When Cs2 Hg1 Sn1 Te4(100) (I-42m, tetragonal) (13.5 Å film) is calculated with SG4, the calculated E_gap is 1.11 eV.
We ran HSE12s on Te2 Y1(100) (P4/nmm, tetragonal) (15.3 Å film) and found that its calculated E_gap is 0.00 eV.
When Sr4SbAsBr2 (I-4m2) is calculated with r²SCAN, the calculated E_gap is 1.41 eV.
When Al1 La1 O6 Ru2(010) (Pmn21, orthorhombic) (11.1 Å film) is calculated with HSE (remark: doubtful), the calculated E_gap is 0.37 eV.
We ran HSEsol on the (11-20) surface of MgZn2SSe2 (P3m1) (4.0 Å film) and found that its calculated E_gap is 3.60 eV.
When the (110) surface of ScZrRuCo (P4mm) (9.0 Å film) is calculated with GGA-PBEsol, the calculated E_gap is 0.00 eV.
We ran HSE on Li1 Nb1 O6 W1 (P-421m, tetragonal) and found that its calculated E_gap is 3.90 eV.
When Pb4 S4 Sn1 Te1 (I4mm, tetragonal) is calculated with HSE, the calculated E_gap is 1.11 eV.
Measurements on CuGeO3 (Pmma) find a band gap of 3.5 eV (orthorhombic chain germanate, optical absorption). When orthorhombic copper metagermanate is calculated with HSE12 (remark: not the ground state), the calculated E_gap is 3.63 eV.
We ran PBEsol+DMFT on As8 Cr1 Re1 Rh6 (Cm, monoclinic) and found that its calculated E_gap is 0.00 eV.
When Ir1 P1 Sb1 (P21/c, monoclinic) is calculated with HSE, the calculated E_gap is 1.51 eV.
When Pd10ZnAg (C2/m) is calculated with HSE, the calculated E_gap is 0.00 eV.